When HfZr2O3 (P-62m) is calculated with HSE06 hybrid DFT, the theoretical E_g^dir is 0.41 eV.

When Mg3ZnSb8 (C222) is calculated with r2SCAN+rVV10, the volume is 29.8 Å3/atom.

We ran r2SCAN+rVV10 on Sr2LaSi5 (Cmcm) and found that its ratio of the two largest principal plasma energies (smaller/larger) is 0.45, its flat-surface solar absorptance is 45 %, its visible light transmittance of a film 10 nm thick is 53 %, its −Re(ε)/Im(ε) at a wavelength of 633 nm is 0.38, its optical reflectance for 633 nm light is 48 % and its reflectivity difference ΔR between polarisations at λ = 633 nm is 26 points.

When Y6N5 (C2/m) is calculated with isotropic Eliashberg theory in r2SCAN, the superconducting T_c within the isotropic approximation to Eliashberg theory is 0.0 K.

We ran r2SCAN meta-GGA on Ti2InC (R-3m) and found that its mass density is 6.15 g/cm³, its cohesive energy per atom is 5.61 eV/atom and its DOS(E_F) is 0.323 per eV per atom. As measured, Ti2InC (P63/mmc) has a density of 6.19 g/cm³ (X-ray diffraction).

We ran r2SCAN meta-GGA on VBO4 (P-43n) and found that its magnetic moment per atom is 0.00 Bohr magnetons per atom.

We ran HSE06 hybrid DFT on pyrochlore Gd2Hf2O7 and found that its theoretical E_g^dir is 5.04 eV.

We ran r2SCAN+D4 on GeBr2 (R-3m) and found that its volume is 29.8 Å3/atom. In the lab, GeBr2 (P21/c) shows a volume of 30.49 Å³/atom (diffraction).

When Cs4TlPb2BiO6 (R3m) is calculated with Boltzmann equation in r2SCAN, the average phonon linewidth-to-frequency ratio at 300 K from the Boltzmann transport equation with r2SCAN is 51.96 %.

When CdZn3Mn4S8 (Cmm2) is calculated with r2SCAN with the gap of HSE06, with independent particles, the k_film(193 nm) is 1.15 and the Re(ñ) of the film at 193 nm is 2.39.

When Li2Sr3Ge3 (Cmcm) is calculated with r2SCAN+rVV10, the K_0 is 37 GPa.

When Pd2Te (Pnma) is calculated with r2SCAN meta-GGA, the theoretical VBM–CBM gap is 0.00 eV.

We ran r2SCAN meta-GGA on the (10-11) MgCu2Sn surface (P63/mmc) and found that its surface energy σ is 0.77 J m-2.

We ran r2SCAN meta-GGA on the (01-15) Ti3Mo4C7 surface (R3m) and found that its surface energy σ is 2.94 J m-2.

We ran DFT (PBEsol) on Mg4Pd5Sn4 (P-43m) and found that its K_0 is 97 GPa.

We ran r2SCAN with independent particles and HSE06's gap, at long wavelengths on YSiHBrF3 (Cmcm) and found that its IPA birefringence Δn(0) in the static limit is 0.252 and its n(0) (IPA) is 1.66.

We ran r2SCAN meta-GGA on Ga3Al5O12 (Cm) (temperature: 300) and found that its highest principal lattice thermal conductivity (LTC) at 300 K from an r2SCAN phonon BTE calculation is 33.47 W/m·K, its mean κ_lat at 300 K with no phonon–isotope scattering (r2SCAN phonon BTE) is 22.12 W/m·K, its four-phonon (4ph) share of scattering among the phonons responsible for heat transport at 300 K from the Peierls–Boltzmann equation in r2SCAN is 2.7 %, its Λ_50 at 300 K (phonon BTE, r2SCAN) is 69.9 nm, its lattice thermal conductivity along the a axis at 300 K from the Boltzmann transport equation with r2SCAN is 15.31 W/m·K and its κ_lat,b (300 K, BTE, r2SCAN) is 33.47 W/m·K.

When Pr3HfAs2F7 (P63/mmc) is calculated with r2SCAN meta-GGA (remark: 4f moments left out), the magnetic moment per atom is 0.00 Bohr magnetons per atom.

When K2Pt2Ge (Immm) is calculated with phonons alone in PBEsol, at 300 K, the electron mean free path at 300 K is 6.3 nm.

We ran HSE06 hybrid DFT on B9C2N9 (R3m) and found that its theoretical E_g^dir is 7.05 eV.

We ran strained cells' levels (r2SCAN, without spin-orbit coupling) on CuAu2TaTe4 (P-42m) (temperature: 600, bands: hse06, carriers: holes, doping: 19) and found that its hole deformation potential Ξ_h is 1.2 eV.

When Mg2Pt3O8 (C2/m) (temperature: 300) is calculated with Boltzmann equation in r2SCAN, the mean phonon thermal conductivity at 300 K calculated with the r2SCAN functional is 28.7 W/m·K, the lowest directional κ_L at 300 K (r2SCAN, phonon BTE) is 11.55 W/m·K, the lattice thermal conductivity anisotropy ratio κ_max/κ_min at 300 K (BTE, r2SCAN) is 3.53, the average phonon linewidth-to-frequency ratio at 300 K from the Boltzmann transport equation with r2SCAN is 1.04 % and the wave-like tunneling fraction of the lattice thermal conductivity at 300 K from the Boltzmann transport equation with r2SCAN is 0.79 %.

When AlN (temperature: 300) is calculated with r2SCAN meta-GGA, the c-axis phonon thermal conductivity κ_ph at T = 300 K (Boltzmann transport equation, r²SCAN meta-GGA) is 311.84 W/m·K. As measured, it has a thermal conductivity of 170 W/(m K) (manufacturer's data).

When the (10-17) O3-NaCoO2 surface (R-3m) (nonmagnetic calculation) is calculated with r2SCAN+rVV10, the surface energy σ is 1.53 J m-2.

When HfTi3W2Al2 (Pn-3m) is calculated with r2SCAN meta-GGA, the rigidity modulus is 63 GPa and the elastic modulus (E) is 167 GPa.

We ran HSE06 hybrid DFT on B3 BeTe and found that its theoretical E_g^dir is 4.49 eV and its theoretical fundamental gap including spin–orbit effects is 2.38 eV. In the lab, it shows a smallest direct gap of 4.1 eV (298 K) and a band gap of 2.8 eV (indirect).

We ran r2SCAN meta-GGA on ScAlN2 (Pna21) and found that its static dielectric constant is 11.9.

When GeNbWO5N (Cc) is calculated with r2SCANh, the volume is 12.6 Å3/atom.

We ran r2SCAN, of the electrons alone, at long wavelengths on KNa3Ba4Mg4Ga4Se16 (I-4) and found that its birefringence is 0.050 and its refractive index n is 2.236.

We ran HSE06 hybrid DFT on Na2Mo2O7 (C2/m) (remark: without LO-TO splitting) and found that its highest-frequency Γ mode without LO–TO splitting is 1002 cm^-1.

When ZnSc2S4 (Fd-3m) (temperature: 300) is calculated with HSE06 hybrid DFT, the lattice thermal conductivity along the c axis at 300 K (BTE, HSE06) is 9.04 W/m·K.

When Y2Pd2O5 (P42/m) is calculated with r2SCAN meta-GGA, the volume is 12.5 Å3/atom.